Within PBEsol, SrInGeH [P3m1] is found to have a frequency of the lowest Γ-point optical mode (negative values denote imaginary frequencies) of 104.7 cm⁻¹.
Within HSE06, LiSc2In [Cmcm, no. 63] is found to have a frequency of the lowest Γ-point optical mode (negative values denote imaginary frequencies) of 48.88 cm⁻¹.
PtAl6 [C2/m, no. 12] was studied in PBEsol, where its frequency of the lowest Γ-point optical mode (negative values denote imaginary frequencies) equals 79.42 cm⁻¹, its λ equals 0.475 and its electron mean free path at room temperature equals 11.20 nm.
Within PBEsol, beta-FeB [Pnma] is found to have a frequency of the lowest Γ-point optical mode (negative values denote imaginary frequencies) of 179.3 cm⁻¹.
F [C2/m, no. 12] was studied in HSE06+D3, where its frequency of the lowest Γ-point optical mode (negative values denote imaginary frequencies) equals 51.78 cm⁻¹.
VCuPd2 [I-4m2] was studied in PBEsol, where its frequency of the lowest Γ-point optical mode (negative values denote imaginary frequencies) equals 165.4 cm⁻¹.
In4HgSeTe2 [P2/m, no. 10] (at 2 GPa) was studied in r2SCAN, where its frequency of the lowest Γ-point optical mode (negative values denote imaginary frequencies) equals 31.99 cm⁻¹.
Within SevenNet-l3i5 (machine-learned potential), Cu2SiS3 [Cmc21, no. 36] (-1% biaxial strain in the (001) plane) is found to have a frequency of the lowest Γ-point optical mode (negative values denote imaginary frequencies) of 68.70 cm⁻¹.
Within LDA, Cd2Mg2SSe3 [P3m1, no. 156] is found to have a frequency of the lowest Γ-point optical mode (negative values denote imaginary frequencies) of 31.20 cm⁻¹.
Within HSE06, SrAgSi3 [I4mm, no. 107] (-1.2% biaxial strain in the (110) plane) is found to have a frequency of the lowest Γ-point optical mode (negative values denote imaginary frequencies) of 97.85 cm⁻¹.
In the lab, unstrained GaS (P63/mmc) shows a thermal conductivity of 10 W/(m K) (single crystal, in the basal plane, 295 K, steady-state heat flow). Within r2SCAN+D3(BJ), GaS [R-3m, no. 166] (-1.5% uniaxial strain along [0001]) is found to have a frequency of the lowest Γ-point optical mode (negative values denote imaginary frequencies) of 81.30 cm⁻¹, an average lattice thermal conductivity at room temperature of 22.98 W m-1 K-1, a κ_L perpendicular to c at room temperature of 32.61 W m-1 K-1 and an average lattice thermal conductivity of the isotopically pure crystal at room temperature of 24.23 W m-1 K-1.
LaRuSn [P4/nmm, no. 129] was studied in HSE06, where its frequency of the lowest Γ-point optical mode (negative values denote imaginary frequencies) equals 81.13 cm⁻¹.
ordered Ge0.375Si0.625 [R3m, no. 160] (+1.6% uniaxial strain along [0001]) was studied in PBEsol, where its frequency of the lowest Γ-point optical mode (negative values denote imaginary frequencies) equals 59.23 cm⁻¹.
LiInS2 [P3m1, no. 156] was studied in PET-MAD-S 1.6 (machine-learned potential), where its frequency of the lowest Γ-point optical mode (negative values denote imaginary frequencies) equals 110.4 cm⁻¹.
Sr2Au2HfSe5 [C2/m] was studied in PBEsol, where its frequency of the lowest Γ-point optical mode (negative values denote imaginary frequencies) equals -47.11 cm⁻¹.
Within PET-OMat-S (machine-learned potential), Sr2ZnCd3Ge2Si2 [C2, no. 5] is found to have a frequency of the lowest Γ-point optical mode (negative values denote imaginary frequencies) of 12.90 cm⁻¹.
Within r2SCAN, NaGaO2 [R-3m, no. 166] (+1% biaxial strain in the (0001) plane) is found to have a frequency of the lowest Γ-point optical mode (negative values denote imaginary frequencies) of 174.4 cm⁻¹, a ⟨ε_∞⟩ of 3.333, a mean long-wavelength refractive index of 1.826 and a Δn (n_e − n_o) of -0.187.
Within PBEsol, Ca2AuO2Br [R-3m] (-1.5% biaxial strain in the (0001) plane) is found to have a frequency of the lowest Γ-point optical mode (negative values denote imaginary frequencies) of 71.29 cm⁻¹, a ⟨ε_∞⟩ of 4.519, a mean long-wavelength refractive index of 2.126 and a Δn (n_e − n_o) of -0.074.
Within LDA, Ag2GeS2Te [Cmc21, no. 36] (+4.5% shear strain between [010] and [001]) is found to have a frequency of the lowest Γ-point optical mode (negative values denote imaginary frequencies) of 22.08 cm⁻¹.
MnGa [P213, no. 198] (at 5 GPa) was studied in r2SCAN, where its frequency of the lowest Γ-point optical mode (negative values denote imaginary frequencies) equals 68.02 cm⁻¹.
Within r2SCAN, Mo2Si [I4/mcm] (on the lattice of Ta2Si) is found to have a frequency of the lowest Γ-point optical mode (negative values denote imaginary frequencies) of 104.0 cm⁻¹.
Within PET-OMat-S (machine-learned potential), W3VC4 [Pmm2, no. 25] is found to have a frequency of the lowest Γ-point optical mode (negative values denote imaginary frequencies) of 165.4 cm⁻¹.
Within PBEsol, beta-MgAgSb [P4/nmm, no. 129] (+1.5% biaxial strain in the (100) plane) is found to have a frequency of the lowest Γ-point optical mode (negative values denote imaginary frequencies) of 36.93 cm⁻¹.
Cs5H3F2 [C2/m, no. 12] (+2.4% biaxial strain in the (001) plane, other dimensions held) was studied in PBEsol, where its frequency of the lowest Γ-point optical mode (negative values denote imaginary frequencies) equals 29.70 cm⁻¹, its ⟨ε_∞⟩ equals 2.849 and its mean long-wavelength refractive index equals 1.688.
Within r2SCAN, HfNbCr4 [F-43m, no. 216] (+3% biaxial strain in the (110) plane, other dimensions held) is found to have a frequency of the lowest Γ-point optical mode (negative values denote imaginary frequencies) of 158.1 cm⁻¹.
Within r2SCAN, NaLa2TaO6 [P21/c, no. 14] (+0.75% shear strain between [010] and [100]) is found to have a frequency of the lowest Γ-point optical mode (negative values denote imaginary frequencies) of 62.46 cm⁻¹.
Within PBEsol, ordered Sc2In0.5Al0.5 [P-6m2, no. 187] (+3% shear strain between [0001] and [1-100]) is found to have a frequency of the lowest Γ-point optical mode (negative values denote imaginary frequencies) of 77.06 cm⁻¹.
Sn2PtS4Se2 [C2/m, no. 12] (-0.5% biaxial strain in the (100) plane) was studied in PET-OMat-S+D3(BJ) (machine-learned potential), where its frequency of the lowest Γ-point optical mode (negative values denote imaginary frequencies) equals 55.43 cm⁻¹.
Within PET-OMAD-S (machine-learned potential), Tl2SbBi [I-42d] is found to have a frequency of the lowest Γ-point optical mode (negative values denote imaginary frequencies) of 15.43 cm⁻¹.
Within r2SCAN, FeNbF6 [Fm-3m, no. 225] (+1% biaxial strain in the (001) plane, other dimensions held) (remark: doubtful: the run may have ended in a false, metastable or unconverged electronic or spin state) is found to have a frequency of the lowest Γ-point optical mode (negative values denote imaginary frequencies) of -973.6 cm⁻¹.
Within PBEsol, Sc2Se3 [Pnma] is found to have a frequency of the lowest Γ-point optical mode (negative values denote imaginary frequencies) of 60.03 cm⁻¹.
Within PBEsol, Au3GaAlSb5 [R3m] (on the lattice of In3GaAlSb5) is found to have a frequency of the lowest Γ-point optical mode (negative values denote imaginary frequencies) of 15.03 cm⁻¹.